{"formula": "Cu2CoCrO4", "sg": "P-3m1", "case": "parallel spins", "xc": "LDA+U", "magnetization M [μB per atom]": 0.38}
{"formula": "Ni2F5", "sg": "C2/c", "xc": "DFT (PBEsol)", "magnetization M [μB per atom]": 0.43}
{"formula": "MnS2", "sg": "P63mc", "case": "moments alternating up-down-up-down", "xc": "DFT-LDA", "magnetization M [μB per atom]": 0.00}
{"formula": "VO2", "sg": "Fmm2", "xc": "SOGGA", "magnetization M [μB per atom]": 0.19}
{"formula": "Tl2FeSnTe4", "sg": "I-42m", "xc": "r2SCAN meta-GGA", "magnetization M [μB per atom]": 0.00}
{"formula": "rock-salt CoO", "sg": "Fm-3m", "xc": "LAK", "remark": "not the ground state", "magnetization M [μB per atom]": 1.50}
{"formula": "MoIr3Co2", "sg": "P-6m2", "case": "on the lattice of MoCu3Co2", "xc": "DFT (PBEsol)", "magnetization M [μB per atom]": 0.50}
{"formula": "Ni5AuIn2", "sg": "I4/mmm", "case": "at the lattice parameters of CoNi5In2", "xc": "HSE06 hybrid DFT", "remark": "doubtful: it relaxed to a cell whose proportions differ from the given one's by over 8%", "magnetization M [μB per atom]": 0.39}
{"formula": "CmPd3", "sg": "Pm-3m", "case": "ε_[110] = +3%, uniaxial", "xc": "HSEsol", "magnetization M [μB per atom]": 0.00}
{"formula": "Ni7Ga", "sg": "I4/mmm", "case": "at the lattice parameters of Fe7Ga", "xc": "HSE06 hybrid DFT", "magnetization M [μB per atom]": 0.78}
{"formula": "Sc4ZrFe5", "sg": "P4/mmm", "xc": "vdW-DF-cx+SOC", "magnetization M [μB per atom]": 0.22}
{"formula": "CdCuMg2O4", "sg": "Pmm2", "xc": "PBEsol+SOC", "magnetization M [μB per atom]": 0.08}
{"formula": "PuO2", "sg": "I41/amd", "xc": "PBEsol+SOC", "magnetization M [μB per atom]": 1.22}
{"formula": "gillespite-type SrCrSi4O10", "xc": "LDA+U", "magnetization M [μB per atom]": 0.25}
{"formula": "BeMnTe2", "sg": "I-42d", "xc": "DFT (PBEsol)", "remark": "not the ground state", "magnetization M [μB per atom]": 1.25}
{"formula": "tetrataenite (FeNi)", "case": "at a pressure of 8 GPa", "xc": "DFT-LDA", "magnetization M [μB per atom]": 1.52, "observed": "Fe0.5Ni0.5 (alloy, Fm-3m) at ambient pressure: saturation moment per atom = 1.65 μB (magnetisation)"}
{"formula": "Co2MnPd", "sg": "P4/nmm", "xc": "r2SCAN meta-GGA", "magnetization M [μB per atom]": 1.88}
{"formula": "Cs3MnCl5", "sg": "I4/mcm", "xc": "DFT (PBEsol)", "magnetization M [μB per atom]": 0.56}
{"formula": "Fe3Ir8", "sg": "C2/m", "case": "+2.25% shear strain between [001] and [010]", "xc": "HSE06 hybrid DFT", "magnetization M [μB per atom]": 0.97}
{"formula": "PdPt4Ni3", "sg": "I4/mmm", "xc": "WC", "magnetization M [μB per atom]": 0.47}
{"formula": "Na2ScTiSe4", "sg": "P2/m", "xc": "optPBE-vdW", "magnetization M [μB per atom]": 0.12}
{"formula": "ordered Hf0.5Zr0.5Fe2", "sg": "F-43m", "case": "ε_[001] = -1%, uniaxial", "xc": "r2SCAN+rVV10", "magnetization M [μB per atom]": 1.20}
{"formula": "NdHI2", "sg": "R3m", "case": "at the lattice parameters of LaHI2", "xc": "HSE06+D3(BJ)", "magnetization M [μB per atom]": 0.75}
{"formula": "LiFeHfZrO6", "sg": "R3", "xc": "HSEsol", "magnetization M [μB per atom]": 0.50}